{"formula": "cubic BaZrO3", "sg": "Pm-3m", "xc": "PBEsol", "volume [Å^3/atom]": 15, "measured": "volume = 14.73 Å³/atom (diffraction)"}
{"formula": "Sn4GePI", "sg": "I-4", "xc": "r2SCANh", "volume [Å^3/atom]": 31}
{"formula": "Hf3Al4C6", "sg": "R-3m", "xc": "r²SCAN", "volume [Å^3/atom]": 12}
{"formula": "Y4As3Se", "sg": "I4/mmm", "xc": "r²SCAN", "volume [Å^3/atom]": 24}
{"formula": "CuGe2O5", "sg": "Pnma", "xc": "HSE06", "volume [Å^3/atom]": 15}
{"formula": "ordered ZnZr0.5Ti0.5N2", "sg": "Pmc21", "xc": "r²SCAN", "volume [Å^3/atom]": 13}
{"formula": "CoO(OH)", "sg": "Pnma", "xc": "r2SCAN+rVV10", "volume [Å^3/atom]": 8, "measured": "CoO(OH) (P63/mmc): volume = 7.77 Å³/atom (diffraction)"}
{"formula": "Cd3BeSe4", "sg": "P-43m", "xc": "r2SCAN+rVV10", "volume [Å^3/atom]": 25}
{"formula": "W3B2", "sg": "C2/m", "xc": "r²SCAN", "volume [Å^3/atom]": 12}
{"formula": "Ac2Ti2O7", "sg": "Cmc21", "xc": "r²SCAN", "volume [Å^3/atom]": 13}
{"formula": "Ca5Sm2Rh", "sg": "P-6m2", "case": "no spin", "xc": "r²SCAN", "volume [Å^3/atom]": 38}
{"formula": "ordered Ba0.5Sr1.5ErNbO6", "sg": "Cm", "xc": "r2SCAN+rVV10", "volume [Å^3/atom]": 14}
{"formula": "T12-Si", "xc": "r²SCAN", "volume [Å^3/atom]": 21, "measured": "Si (Fd-3m): volume = 20.02 Å³/atom (300 K, diffraction)"}
{"formula": "Bi7Te", "sg": "P-3m1", "xc": "r2SCAN+rVV10", "volume [Å^3/atom]": 35}
{"formula": "RaPbO3", "sg": "I4/mcm", "xc": "r²SCAN", "volume [Å^3/atom]": 16}
{"formula": "Zn3InPTe3", "sg": "R3m", "xc": "r²SCAN", "volume [Å^3/atom]": 28}
{"formula": "InSbSe", "sg": "P2/m", "xc": "r2SCAN+rVV10", "volume [Å^3/atom]": 29}
{"formula": "Pd5TlAs", "sg": "P4/mmm", "xc": "r2SCAN+rVV10", "volume [Å^3/atom]": 16}
{"formula": "Ag2ZnSiTe4", "sg": "I-4", "xc": "r2SCAN+rVV10", "volume [Å^3/atom]": 29}
{"formula": "GaMoO3", "sg": "P63/mmc", "xc": "r2SCAN+U", "volume [Å^3/atom]": 11}
{"formula": "In3AsTe2", "sg": "P-3m1", "xc": "r2SCAN+rVV10", "volume [Å^3/atom]": 27}
{"formula": "Y2MgAg6", "sg": "I4/mmm", "xc": "r²SCAN", "volume [Å^3/atom]": 20}
{"formula": "monoclinic Eu2SiO4", "xc": "r²SCAN", "volume [Å^3/atom]": 14, "measured": "Eu2SiO4 (Pnma): volume = 14.10 Å³/atom (diffraction)"}
{"formula": "Cu2TiTe4", "sg": "I-42m", "xc": "r2SCAN+rVV10", "volume [Å^3/atom]": 28}